First-principles data

At the r²SCAN level, ordered Sc<sub>0.25</sub>Al<sub>0.75</sub>N [No. 38] (C2 ordering) shows a median optical transition energy of 7.821 eV and an energy per atom referenced to the Amm2 atomic arrangement of 0.067 meV/atom. At the rVV10 level, SiBi<sub>4</sub>Se<sub>7</sub> [No. 164] ((0001) biaxial strain, ε = -3%) shows an average volume per atom of 27.7 A^3/atom. According to r²SCAN, NbWB<sub>2</sub> [No. 1] (P1-type order, 60% pairs of dissimilar atoms) has an E<sub>form</sub> of -0.63 eV atom⁻¹. According to r²SCAN, CaK<sub>2</sub>Se<sub>2</sub> [No. 164] has a CBM effective mass of 0.28 m0. According to r²SCAN+D3(BJ), C<sub>3</sub>H<sub>5</sub>NSe<sub>2</sub> [No. 2] has a D<sub>calc</sub> of 2.518 g/cm3, an average distance from each atom to its closest neighbor of 1.239 Å, a length of lattice vector a of 5.527 Å, a b-axis length of 6.799 Å, a c of 8.141 Å and an average distance from the Se site to the atoms in its nearest-neighbour shell of 1.894 Å. According to GGA-PBEsol, Ag<sub>2</sub>HgSnS<sub>3</sub>Se [No. 7] has an energy per atom referenced to the Cm atomic arrangement of 63.18 meV/atom. According to PET-OMat-S (machine-learned potential), InGa3P2Sb2 [I-4m2] has an incompressibility of 52 GPa. At the HSE level, LaPtGaN [No. 129] shows a calculated band gap E<sub>g</sub> of 0.00 eV. According to PBEsol+DMFT, LaFeO3 [Imma] has a largest paramagnetic-state d-shell local moment at long times of 4.639 Bohr magnetons and a largest equal-time local magnetic moment of any d shell of 4.671 Bohr magnetons. At the TM level, Zr<sub>4</sub>Ti<sub>3</sub>Al<sub>5</sub>V<sub>4</sub> [No. 107] shows a calculated band gap E<sub>g</sub> of 0.00 eV. According to LDA, Se [C2/m] (at 8 GPa) (remark: doubtful: the k-mesh, or the interpolation on it, may be too coarse) has an average volume per atom of 20.0 A^3/atom. Experiment gives Se (P21/c) at ambient pressure a volume of 29.25 Å³/atom (150 K, diffraction). According to HSE, KBiCl6 [R-3m] has an average volume per atom of 35.1 A^3/atom. At the r²SCAN level, MgZrCuRh [No. 111] shows a calculated band gap E<sub>g</sub> of 0.00 eV. At the N12 level, Cs<sub>2</sub>Mg<sub>2</sub>KTlTe<sub>4</sub> [No. 8] shows a directionally averaged hole effective mass (harmonic mean) of 0.748 m0. According to HSE, 8H-SiC [No. 186] (biaxially strained by -2.4% in the (11-20) plane, cell otherwise fixed) has a calculated band gap E<sub>g</sub> of 2.45 eV. In experiments on unstrained SiC (8H, P63mc), the band gap is 2.86 eV (indirect, exciton gap). At the rigid-ion Morse (force field) level, rock salt CoO [No. 225] ((110) biaxial strain, ε = +1.6%) (remark: not the ground state) shows an E(ε) − E(0) of 4.811 meV/atom and an average in-plane stress (σ<sub>xx</sub> + σ<sub>yy</sub>)/2 (tensile > 0) of 4.941 GPa.